Task: estimate the r²SCAN+rVV10 result for Bi₃SbPo₂Te₄ [R-3m, No. 166].
Answer: formation energy -0.18 eV atom⁻¹

Task: estimate the DFT-HSE06 result for Tl₈KSbTe₆ [I4/m, No. 87].
Answer: K_HSE06 12 GPa, elastic shear modulus μ at the HSE06 level 9 GPa and Young's modulus E from the HSE06 hybrid functional 22 GPa

Task: estimate the r²SCAN+rVV10 result for Al₂SeF₄ [Cmcm, No. 63].
Answer: magnetic moment per atom 0.00 μB/atom

Q: What does DFT-r2SCAN give for the (010) NiK₂As₂ surface [Cmcm, No. 63] (no spin)?
A: The E_surf is 0.26 J/m2.

Q: What does DFT-r2SCAN give for Mn₃Ti₃GeSi₂ [Pnma, No. 62]?
A: The ρ is 5.58 g/cm³, the E_hull (compound itself excluded from the hull) is 27 meV atom⁻¹, the E_coh is 4.73 eV atom⁻¹ and the total density of states (TDOS) at E_F is 0.22 per eV per atom.

Q: What does r²SCAN+U give for andalusite-type Al₂GeO₅?
A: The formation energy is -2.76 eV atom⁻¹.

Task: estimate the DFT-HSE06 result for AlTiSi₂C₃N [P3m1, No. 156].
Answer: calculated band gap E_g 0.82 eV

Q: What does DFT-r2SCAN give for YLa₅Ge₄ [P4/mmm, No. 123] (remark: the magnetic order is undecided)?
A: The largest local moment is 0.26 μB, the magnetic polarization J is 0.00 T, the spin polarization ratio at the Fermi energy (absolute value) is 0.00 % and the min(E_non-FM) − E_FM is -3 meV per magnetic atom.

Task: estimate the r²SCAN+rVV10 result for InZnAg₂ [P4/mmm, No. 123].
Answer: average volume per atom 17.5 Å³/atom

Q: What does r²SCAN+rVV10 give for the (112) Pb₃SrOSe₃ surface [P4/mmm, No. 123] (remark: perhaps lowered by a distortion)?
A: The E_surf is 0.23 J/m2.

Q: What does r²SCAN+rVV10 give for Sc₂Ge₂TeF₁₃ [P-1, No. 2]?
A: The incompressibility is 35 GPa.

Task: estimate the AFQMC on cohesion (against r²SCAN+rVV10) result for MoLiAsS [R3m, No. 160].
Answer: AFQMC correction to the cohesive energy 0.21 eV atom⁻¹

Task: estimate the DFT-HSE06 result for AlBeLiO₃ [R3m, No. 160].
Answer: calculated minimum direct band gap 8.81 eV

Q: What does r²SCAN+U give for sillenite FeBi₂₅O₄₀ [P23, No. 195] (remark: the magnetic order is undecided)?
A: The magnetic moment per atom is 0.08 μB/atom.

Q: What does DFT-r2SCAN give for the (130) V₂NbS surface [Cmcm, No. 63]?
A: The work function φ is 4.16 eV.

Q: What does DFT-r2SCAN give for the (103) MoZrN₂ surface [Pnma, No. 62]?
A: The E_surf is 1.98 J/m2.

Q: What does DFT-HSE06 give for R-phase bismuth ferrite?
A: The largest local moment is 3.93 μB, the magnetic polarization J is 0.00 T and the min(E_non-FM) − E_FM is -188 meV per magnetic atom.
In experiments on it, the ordered moment is 4.11 μB (rhombohedrally distorted perovskite, single crystal, for Fe). In experiments on BiFeO3 (R3c), the saturation magnetisation is 0.01488 T (film, 298 K, weak ferromagnetism, maximum field 2387 kA/m).

Task: estimate the r²SCAN+rVV10 result for ReO2 [Pbcn].
Answer: average volume per atom 10.3 Å³/atom
Measurements on ReO2 (Pbcn) find a volume of 10.41 Å³/atom (diffraction).

Task: estimate the DFT-r2SCAN result for CoB [Cmcm] (remark: the magnetic order is undecided).
Answer: largest local moment 0.24 μB, magnetic polarization J 0.00 T, spin polarization ratio at the Fermi energy (absolute value) 0.00 % and min(E_non-FM) − E_FM -0.3 meV per magnetic atom

Q: What does r²SCAN+rVV10 give for NbAuMnS₄ [Imma, No. 74]?
A: The largest local moment is 3.97 μB, the magnetic polarization J is 0.00 T, the spin polarization ratio at the Fermi energy (absolute value) is 0.00 % and the min(E_non-FM) − E_FM is -4 meV per magnetic atom.

Q: What does DFT-PBEsol give for the (111) surface of K3BaNb2Mo2O12 [Fdd2]?
A: The E_surf is 1.15 J/m2.

Task: estimate the r²SCAN+rVV10 result for SnIn₂O₅ [Pbcn, No. 60].
Answer: average volume per atom 12.7 Å³/atom

Task: estimate the DFT-r2SCAN result for Ta₃Sc [P4/nmm, No. 129].
Answer: largest local moment 0.68 μB, magnetic polarization J 0.01 T, spin polarization ratio at the Fermi energy (absolute value) 0.00 % and min(E_non-FM) − E_FM -8 meV per magnetic atom

Task: estimate the DFT-HSE06 result for SiS2 [P42/nmc].
Answer: calculated minimum direct band gap 3.09 eV